First-principles data

When Cu2InGaO4 (space group P2/m) (uniaxial strain ∥ [100]: -1%) is calculated with PET-MAD-S 1.6 (machine-learned potential), the E(ε) − E(0) is 0.656 meV per atom and the σ (uniaxial, tension positive) is -1.723 GPa. When Pr2O3 (space group P-3m1) (-0.5% uniaxial strain along [0001]) is calculated with SevenNet-0 (machine-learned potential), the E(ε) − E(0) is 0.100 meV per atom and the σ (uniaxial, tension positive) is -0.427 GPa. As measured, unstrained SrTiO3 (perovskite, I4/mcm) has a band gap of 3.26 eV (single crystal, 3 K, optical absorption). When SrTiO3 (space group I4/mcm) (in the SrSnO3 lattice) is calculated with AM05, the theoretical band gap is 1.64 eV. When Sc2InGaSe6 (space group P-3m1) is calculated with MACE-MPA-0+D3(BJ) (machine-learned potential), the frequency of the lowest Γ-point optical mode (negative values denote imaginary frequencies) is -29.15 1/cm. In experiments on ScPb2NbO6 (alloy, Pm-3m), the band gap is 3.2 eV (optical absorption edge). We ran DFT (LDA) on ScPb2NbO6 (space group P4/mmm) and found that its theoretical smallest direct gap is 1.381 eV. In experiments on unstrained SbNbO4 (Pna21), the band gap is 3.1 eV (powder, diffuse reflectance). When SbNbO4 (space group Pna21) (biaxial ε∥ = -1%, (001) plane) is calculated with HSE06@PBE, the theoretical smallest direct gap is 4.080 eV. In the lab, SiC (R3m) shows a volume of 10.35 Å³/atom (diffraction). When SiC (space group P3m1) is calculated with PET-OMAD-S (machine-learned potential), the atomic volume is 10.4 Å³ per atom. As measured, AgMg (Pm-3m) has a band gap of 0 eV (metallic, no gap). We ran vdW-DF-C09 on B2 AgMg and found that its theoretical band gap is 0.00 eV. When Co (P63/mmc) is measured, the volume is 11.07 Å³/atom (diffraction). We ran MEAM (force field) on hcp Co (space group P63/mmc) and found that its atomic volume is 11.1 Å³ per atom. When PtNi3GeSi3 (space group Pm) is calculated with MACE-MPA-0 (machine-learned potential), the B0 is 158 GPa. We ran DFT (r2SCAN) on Na2NiTiO4 (space group P2/m) (biaxial ε∥ = +1.5%, (100) plane) and found that its net magnetic moment μ is 0.25 Bohr magnetons per atom. When Sc2AlN3 (space group C2/m) (-4.5% uniaxial strain along [100]) is calculated with GLLB-SC, the theoretical smallest direct gap is 2.249 eV.